First-principles data

At the MACE-MPA-0 (machine-learned potential) level, W$_2$GeSi$_3$ [I4$_1$md] (+1% [001] uniaxial strain) shows a volume of 14.0 Å³/atom. According to PET-MAD-S 1.6 (machine-learned potential), Pu2C3-type La$_2$C$_3$ ((001) plane strained biaxially by -1.6%) has a volume of 16.6 Å³/atom. As measured, unstrained La2C3 (I-43d) has a volume of 17.14 Å³/atom (diffraction). At the PET-OMat-S (machine-learned potential) level, BeZn$_3$S$_3$Se [P3m1] shows a volume of 19.6 Å³/atom. According to PBEsol, BaPbSn2O6 [Amm2] has a volume of 14.0 Å³/atom. According to MACE-MPA-0 (machine-learned potential), Nb$_6$CN$_2$ [P$\bar{3}$1m] (P$\bar{3}$1m-ordered, unlike-pair fraction 33%) has a volume of 13.9 Å³/atom. According to optB88-vdW, CdI2-type HfSe$_2$ has a volume of 25.4 Å³/atom. According to PBEsol, rhombohedral BaTiO$_3$ has a volume of 12.8 Å³/atom. Experimentally, it has a volume of 12.84 Å³/atom (diffraction). According to SevenNet-l3i5 (machine-learned potential), YCu$_4$Al$_8$ [I4/mmm] ((100) plane strained biaxially by +2%) has a volume of 15.7 Å³/atom.